Calculated properties

With HSE06+D3(BJ), we obtain for C10H8 in P21/c, no. 14 (under 0.5 GPa pressure) a calculated band gap of 3.9 eV. Experimentally, C10H8 (P21/c) at ambient pressure has a band gap of 5.5 eV (upper end of the quoted range of measured gaps).